Simulation summary

| formula | symmetry | theory | result | experiment |
|---|---|---|---|---|
| calcite-type InBO3 | R-3c | r²SCAN+rVV10 | B0 179 GPa | bulk modulus 158 GPa (synchrotron powder XRD in a diamond anvil cell at room temperature) |
| Sr3Ti3O8 | Pmmm | DFT-r2SCAN | shear modulus of elasticity 100 GPa; Young's modulus 249 GPa | - |